Calculated properties

With SevenNet-l3i5 (machine-learned potential), we obtain for RuMnO4 (Pmmm) a G_H of 68.95 GPa and an isotropic Young's modulus in the Voigt–Reuss–Hill (VRH) scheme of 181.5 GPa. Calculations on MgCu2N2 (P-3m1) with PET-OMAD-S (machine-learned potential) yield a G_H of 45.35 GPa, an isotropic Young's modulus in the Voigt–Reuss–Hill (VRH) scheme of 123.6 GPa, an elastic stiffness constant C11 of 216.8 GPa, an elastic stiffness constant C12 of 130.5 GPa, an elastic stiffness constant C13 of 130.6 GPa and an elastic stiffness constant C33 of 160.7 GPa. With MACE-MPA-0 (machine-learned potential), we obtain for NbVC (P3m1) a G_H of 68.26 GPa, an isotropic Young's modulus in the Voigt–Reuss–Hill (VRH) scheme of 186.2 GPa, an elastic stiffness constant C11 of 375.2 GPa, an elastic stiffness constant C12 of 154.3 GPa, an elastic stiffness constant C13 of 158.0 GPa and an elastic stiffness constant C33 of 362.7 GPa. Calculations on ordered In0.2Ga0.6Al0.2P (R3m) with GFN1-xTB (tight binding) yield a G_H of 36.26 GPa, an isotropic Young's modulus in the Voigt–Reuss–Hill (VRH) scheme of 92.89 GPa, an elastic stiffness constant C11 of 123.6 GPa, an elastic stiffness constant C12 of 45.75 GPa, an elastic stiffness constant C13 of 39.89 GPa and an elastic stiffness constant C33 of 138.6 GPa. With MACE-MPA-0 (machine-learned potential), we obtain for Sr2RuPbO6 (P4/mmm) a G_H of 59.88 GPa, an isotropic Young's modulus in the Voigt–Reuss–Hill (VRH) scheme of 154.1 GPa, an elastic stiffness constant C11 of 227.9 GPa, an elastic stiffness constant C12 of 70.35 GPa, an elastic stiffness constant C13 of 69.66 GPa and an elastic stiffness constant C33 of 210.2 GPa. Calculations on In2AlSb3 (I-4m2) with PET-OMat-S (machine-learned potential) yield a G_H of 20.29 GPa, an isotropic Young's modulus in the Voigt–Reuss–Hill (VRH) scheme of 52.01 GPa, an elastic stiffness constant C11 of 71.00 GPa, an elastic stiffness constant C12 of 17.24 GPa, an elastic stiffness constant C13 of 31.13 GPa and an elastic stiffness constant C33 of 56.94 GPa. With SevenNet-l3i5 (machine-learned potential), we obtain for TaWMoAl (F-43m) a G_H of 44.24 GPa, an isotropic Young's modulus in the Voigt–Reuss–Hill (VRH) scheme of 125.0 GPa, an elastic stiffness constant C11 of 261.2 GPa, an elastic stiffness constant C12 of 225.4 GPa, an elastic stiffness constant C44 of 79.70 GPa and a VRH Poisson's ratio of 0.412. With MACE-MPA-0 (machine-learned potential), we obtain for ordered Ga0.8Al0.2Sb (I-4) a G_H of 25.57 GPa, an isotropic Young's modulus in the Voigt–Reuss–Hill (VRH) scheme of 65.57 GPa, an elastic stiffness constant C11 of 78.15 GPa, an elastic stiffness constant C12 of 32.56 GPa, an elastic stiffness constant C13 of 39.72 GPa and an elastic stiffness constant C33 of 70.84 GPa. With LDA, we obtain for NaCrO2 (C2/m) a G_H of 88.32 GPa, an isotropic Young's modulus in the Voigt–Reuss–Hill (VRH) scheme of 220.0 GPa, a maximum local spin moment of 2.198 μ_B, a VRH Poisson's ratio of 0.246, a longitudinal wave velocity of the polycrystalline aggregate of 7.485 km/s and a polycrystalline shear wave velocity of 4.347 km/s. Calculations on Ca4Te3Se (Pm-3m) with MACE-MPA-0 (machine-learned potential) yield a G_H of 26.71 GPa, an isotropic Young's modulus in the Voigt–Reuss–Hill (VRH) scheme of 64.99 GPa, an elastic stiffness constant C11 of 83.56 GPa, an elastic stiffness constant C12 of 15.56 GPa, an elastic stiffness constant C44 of 22.71 GPa and a VRH Poisson's ratio of 0.217. Calculations on Ba3HfZr2O9 (Cmmm) with SevenNet-l3i5 (machine-learned potential) yield a G_H of 91.47 GPa and an isotropic Young's modulus in the Voigt–Reuss–Hill (VRH) scheme of 228.4 GPa. Calculations on cubic SrTiO3 (Pm-3m) (started as Pmmm) with PBEsol yield a G_H of 117.4 GPa, an isotropic Young's modulus in the Voigt–Reuss–Hill (VRH) scheme of 290.6 GPa, an elastic stiffness constant C11 of 348.5 GPa, an elastic stiffness constant C12 of 103.2 GPa and an elastic stiffness constant C44 of 113.9 GPa. Experiment gives it a shear modulus of 116.78 GPa (perovskite, cubic, 298 K, Hill average of single-crystal constants, ultrasonic pulse), a Young's modulus of 285 GPa, a C11 of 311.6 GPa (cubic perovskite, single crystal, 295 K, resonant ultrasound spectroscopy), a C12 of 103 GPa (cubic, single crystal, 298 K, adiabatic) and a C44 of 120.8 GPa (cubic perovskite, single crystal, 295 K, resonant ultrasound spectroscopy).